First-principles data

When CoAsO4 (P2/m) is calculated with mBEEF, the computed energy band gap is 2.23 eV.

When tetragonal hafnium nickel aluminum arsenide Hf<sub>2</sub>Ni<sub>2</sub>AlAs (I-42d) (uniaxial [001] strain of -1%) is calculated with HSE06 hybrid DFT, the lattice parameter along the a axis is 5.852 angstrom, the lattice parameter c is 11.62 angstrom, the theoretical density is 9.614 g/cm^3, the avg. NN distance r<sub>NN</sub> is 2.521 angstrom, the minimum distance from As to its nearest neighbors is 2.512 angstrom and the longest As–neighbour distance in the first coordination sphere is 2.512 angstrom.

When tetragonal barium palladium antimonide BaPd<sub>2</sub>Sb<sub>2</sub> (I4/mmm) (uniaxial [100] strain of +1.2%) is calculated with PBEsol+DMFT, the largest paramagnetic-state d-shell local moment at long times is 0.019 Bohr magnetons, the maximum equal-time d-shell moment is 0.651 Bohr magnetons and the quasi-particle mass in units of the bare band mass is 1.014.

When cubic C<sub>4</sub>H<sub>12</sub>Br<sub>4</sub>FeP (F-43m) (ε<sub>biax</sub> = +2% in the (001) plane) is calculated with rVV10, the highest spin magnetic moment among all atomic sites is 3.678 Bohr magnetons, the energy difference ΔE with respect to the unstrained lattice is 0.663 meV/atom and the mean in-plane stress σ<sub>∥</sub> (positive = tensile) is 0.341 GPa.

When trigonal barium molybdenum tungsten oxide BaMoWO<sub>6</sub> (P312) is calculated with MVS, the computed energy band gap is 0.00 eV.

When tetragonal CsKNa<sub>2</sub>Hg<sub>4</sub>P<sub>4</sub> (I4mm) is calculated with PET-OMAD-S (machine-learned potential), the lowest zone-center optical phonon frequency (negative if imaginary) is -27.99 cm^-1.

We ran EAM (force field) on trigonal Ti<sub>2</sub>PdNi<sub>3</sub>Al<sub>2</sub> intermetallic (P3m1) and found that its atomic volume is 15.5 Å^3/atom.

We ran DFT (PBEsol) on LuAgO2 (P63/mmc) (+2.25% shear strain between [0001] and [1-100]) (remark: doubtful) and found that its hole conductivity effective mass (directional harmonic mean) is 1.256 mₑ.

We ran EAM (force field) on rhombohedral Co<sub>2</sub>PtCu<sub>2</sub> intermetallic (R-3m) and found that its c<sub>44</sub> is 41.20 GPa, its isotropic Poisson ratio (VRH) is 0.360, its polycrystalline P-wave velocity is 4.232 km s⁻¹, its transverse elastic wave velocity in the polycrystal is 1.976 km s⁻¹ and its θ<sub>D</sub> from elastic constants is 287.5 K.

When MoCo5 (Cmmm) (+3% biaxial strain in the (100) plane, other dimensions held) is calculated with DFT (PBEsol), the DOS within ~0.2 eV of E<sub>F</sub> is 1.290 states/eV per atom, the spin polarization ratio near the Fermi energy is -36.39 %, the highest spin magnetic moment among all atomic sites is 1.285 Bohr magnetons, the energy difference ΔE with respect to the unstrained lattice is 29.30 meV/atom and the mean in-plane stress σ<sub>∥</sub> (positive = tensile) is 13.71 GPa.

We ran HSE06 hybrid DFT on hexagonal manganese aluminum germanide MnAl<sub>6</sub>Ge<sub>2</sub> (P-62m) (same cell size and shape as MnAl<sub>6</sub>Si<sub>2</sub>) and found that its DOS within ~0.2 eV of E<sub>F</sub> is 0.213 states/eV per atom, its Voigt–Reuss–Hill shear modulus is 65.94 GPa, its Young's modulus E in the Hill approximation is 166.6 GPa, its c<sub>11</sub> is 214.4 GPa, its c<sub>12</sub> is 83.12 GPa and its c<sub>13</sub> is 76.77 GPa.

When orthorhombic lead tin sulfide PbSnS<sub>2</sub> (Amm2) (ε<sub>biax</sub> = +1% in the (001) plane) is calculated with GW (G0W0 from r²SCAN) (remark: doubtful: the k-points may have missed a band edge, or a crossing of bands), the computed minimum direct band gap is 1.544 eV.

When Pb2Zn5S4Se3 (R3m) is calculated with DFT (PBEsol), the formation energy per atom is -0.57 eV atom⁻¹.

We ran HLE17 on rhombohedral table salt (R3m) and found that its computed minimum direct band gap is 6.530 eV. Experimentally, NaCl (Fm-3m) has a band gap of 8.81 eV.

We ran r2SCAN meta-GGA on orthorhombic AgScInAl intermetallic (Pmmm) (uniaxial [010] strain of -0.75%) and found that its DOS within ~0.2 eV of E<sub>F</sub> is 0.488 states/eV per atom, its mean Fermi speed is 6.579 10⁵ m/s, its energy difference ΔE with respect to the unstrained lattice is 0.423 meV/atom and its uniaxial tensile stress (negative in compression) is -0.797 GPa.

When orthorhombic In<sub>7</sub>GaP<sub>2</sub>As<sub>6</sub> (Pmm2) (ε<sub>biax</sub> = +2% in the (001) plane) is calculated with B3LYP, the computed minimum direct band gap is 0.585 eV.

We ran r2SCAN meta-GGA on orthorhombic MoAu<sub>5</sub> intermetallic (Cmmm) (remark: not the ground state) and found that its atomic volume is 17.6 Å^3/atom.

We ran LAK on Ba2MgCd4Al3 (P-4m2) (remark: doubtful: it includes the strain energy of another functional's geometry) and found that its formation energy per atom is -0.17 eV atom⁻¹.

We ran r2SCAN meta-GGA on hexagonal NbVPd<sub>6</sub> intermetallic (P-6m2) and found that its formation energy per atom is -0.36 eV atom⁻¹.

We ran r²SCAN+D3(BJ) on monoclinic C<sub>5</sub>FeO<sub>5</sub> (C2/c) (P = 1.5 GPa) (remark: doubtful) and found that its minimum distance from O to its nearest neighbors is 1.139 angstrom and its ΔV/V is -9.607 %.

We ran MACE-MPA-0 (machine-learned potential) on triclinic lutetium copper oxide Lu<sub>3</sub>CuO<sub>6</sub> (P-1) (uniaxial [010] strain of -3%) and found that its energy difference ΔE with respect to the unstrained lattice is 9.467 meV/atom and its uniaxial tensile stress (negative in compression) is -8.125 GPa.

When paramelaconite (Cu<sub>4</sub>O<sub>3</sub>) (ε<sub>biax</sub> = -1.6% in the (110) plane) is calculated with r2SCAN meta-GGA, the magnetization M is 0.28 Bohr magnetons per atom.

When BaPtIrSi2 (I-4m2) is calculated with SCAN+rVV10, the formation energy per atom is -0.89 eV atom⁻¹.

We ran r²SCANh on 2H-YCuO2 (P63/mmc) (-3% biaxial strain in the (0001) plane) and found that its computed minimum direct band gap is 3.852 eV and its median optical excitation energy is 8.185 eV.

We ran DFT (PBEsol) on AgCd2GaTe4 (Pm) and found that its Voigt–Reuss–Hill shear modulus is 13.08 GPa, its Young's modulus E in the Hill approximation is 35.63 GPa, its isotropic Poisson ratio (VRH) is 0.362, its polycrystalline P-wave velocity is 3.206 km s⁻¹, its transverse elastic wave velocity in the polycrystal is 1.489 km s⁻¹ and its θ<sub>D</sub> from elastic constants is 157.1 K.

We ran MACE-MPA-0 (machine-learned potential) on monoclinic Ni<sub>5</sub>AgCu<sub>4</sub>Al<sub>2</sub> intermetallic (Cm) and found that its atomic volume is 12.2 Å^3/atom.

When cubic RhNi<sub>7</sub> intermetallic (Fm-3m) (ε<sub>biax</sub> = -2.4% in the (001) plane, all other strains zero) is calculated with v2-sregTM, the DOS within ~0.2 eV of E<sub>F</sub> is 1.311 states/eV per atom, the spin polarization ratio near the Fermi energy is -64.24 % and the highest spin magnetic moment among all atomic sites is 0.801 Bohr magnetons.

When orthorhombic La<sub>4</sub>SiSbSe<sub>2</sub> (Imma) is calculated with DFT (PBEsol), the DOS within ~0.4 eV of E<sub>F</sub> is 0.399 states/eV per atom.

We ran PET-OMAD-S (machine-learned potential) on trigonal tantalum niobium tungsten carbide Ta<sub>3</sub>NbW<sub>2</sub>C<sub>3</sub> (P3m1) (P3m1 ordering, 12% unlike pairs) and found that its atomic volume is 13.2 Å^3/atom.

We ran DFT (PBEsol) on orthorhombic PdCuAuIn intermetallic (Pmmm) and found that its transverse elastic wave velocity in the polycrystal is 1.807 km s⁻¹ and its θ<sub>D</sub> from elastic constants is 242.2 K.

When tetragonal cesium rhodium iodide Cs<sub>2</sub>RhI<sub>5</sub> (P4/mmm) is calculated with WC (remark: doubtful: it includes the strain energy of another functional's geometry), the formation energy per atom is -1.22 eV atom⁻¹.

When orthorhombic platinum manganese (Pmma) is calculated with DFT (PBEsol), the DOS within ~0.4 eV of E<sub>F</sub> is 0.658 states/eV per atom and the highest spin magnetic moment among all atomic sites is 3.692 Bohr magnetons. When MnPt (P4/mmm) is measured, the ordered moment is 4.3 μB (powder, for Mn, 295 K, neutron diffraction).